Simulation summary

Crystal  Symmetry  Case  Theory  Remark  Result  measured
Y3IrC  Cmcm  -  DFT-r2SCAN  -  bulk modulus B_0 97 GPa  -
Cu2InGaTe2Se2  C2  -  r2SCAN+rVV10  -  density 5.89 g/cm3; ΔE vs. competing phases 34 meV per atom; cohesive energy 3.46 eV per atom  -
NiPb  P4/nmm  -  DFT-r2SCAN  -  formation energy per atom 0.08 eV per atom  -
Ir2B  P63/mmc  -  DFT-r2SCAN  -  formation energy per atom -0.16 eV per atom  -
RuTh13SrS13  P4/mmm  -  DFT-r2SCAN  -  computed energy gap 0.00 eV  -
Be27PoS26 (10-14)  R3m  -  DFT-r2SCAN  -  surface energy per unit area 0.66 J m-2  -
Cu2Sr8Li2NaSi4I2Cl3  R-3m  -  r2SCAN+rVV10  -  shear modulus G 25 GPa; Young's modulus 59 GPa  -
Ga3FeO6 (100)  P-1  slab: large  the study of adsorption in HSE06 (starting from r2SCAN's structures)  -  OH adsorption energy (HSE06) 2.38 eV  -
Co2Y2O7  Fd-3m  -  r2SCAN+U  -  shear modulus G 102 GPa; Young's modulus 262 GPa  -
SnCrIn34Mg4N40 (310)  Pm  ISPIN = 1  DFT-r2SCAN  -  surface energy per unit area 1.45 J m-2  -
Au3PdMo4C2  P-3m1  -  DFT-r2SCAN  -  magnetic moment per atom 0.00 μ_B/atom  -
V8Hf3BaO24  P-1  -  DFT-HSE06  -  computed energy gap 2.64 eV  -
FeSn(BO3)2  R-3  -  r2SCAN+U  -  magnetic moment per atom 0.00 μ_B/atom  -
ZrYAsS  P4/nmm  -  DFT-r2SCAN  -  mean atomic volume 20.8 Å³ per atom  -
Eu2MoO6  C2/c  -  DFT-r2SCAN  -  shear modulus G 53 GPa; Young's modulus 138 GPa  -
Ti5N6  Cmme  -  DFT-r2SCAN  -  mean atomic volume 10.1 Å³ per atom  -
PbCu4Co6Mn2O16  C2/m  -  r2SCAN+U  -  mean atomic volume 11.2 Å³ per atom  -
RbHf3N4  R-3m  -  DFT-r2SCAN  -  mean atomic volume 13.7 Å³ per atom  -
Co4Mo3NbSi4  Cm  -  DFT-r2SCAN  -  mean E_vac for a set of vacancies 2.11 eV  -
MgZn4Se5  I-4m2  -  r2SCAN+rVV10  -  computed energy gap 2.08 eV  -
PdSrSe  Cmcm  -  DFT-r2SCAN  -  mean atomic volume 24.5 Å³ per atom  -
Bi2MnZr6  P-62m  -  DFT-r2SCAN  -  magnetic moment per atom 0.00 μ_B/atom  -
rock-salt hafnium(III) nitride (100)  Fm-3m  -  DFT-r2SCAN  on (100), with the saddle 0.43 eV below the gas  energy barrier for dissociating gaseous H2O on the surface (r²SCAN) 0.00 eV  -
SnTa2O6  C2  -  DFT-r2SCAN  -  mean atomic volume 14.7 Å³ per atom  SnTa2O6 (Cc): volume = 12.85 Å³/atom (diffraction)
Al19Ti3Zr2Sc4 (117)  Pmmm  -  DFT-r2SCAN  -  surface energy per unit area 1.49 J m-2  -
Zr15Cs4C12O6  P-3  -  r2SCAN+rVV10  -  formation energy per atom -1.57 eV per atom  -
MoMgB4  Cmcm  -  DFT-r2SCAN  -  mean atomic volume 8.8 Å³ per atom  -
AlGaBeO4  Imma  -  DFT-HSE06  -  computed energy gap 6.81 eV  -
scheelite-type lutetium vanadate  I41/a  -  r2SCAN+U, quasi-harmonic to first order  -  average linear thermal expansion coefficient at 300 K (r2SCAN+U) 6.7 ×10⁻⁶ K⁻¹; average linear CTE (300–1000 K, r2SCAN+U) 7.8 ×10⁻⁶ K⁻¹; mean Grüneisen coefficient at 300 K using Hubbard-corrected r2SCAN 1.20; isochoric thermal pressure coefficient γ_V at 300 K from r2SCAN with a Hubbard U correction 3.23 MPa/K  LuVO4 (zircon, I41/amd): linear thermal expansion coefficient = 6.34 10⁻⁶/K (298 to 1273 K, average over axes, high-temperature XRD)
IrHfSc15Si15O56  C2  -  DFT-r2SCAN  -  formation energy per atom -3.29 eV per atom  -
SnFeMo  F-43m  -  DFT-HSE06  -  computed energy gap 0.57 eV  -
Al2GeO5  C2/c  -  DFT-HSE06  -  computed energy gap 6.14 eV  -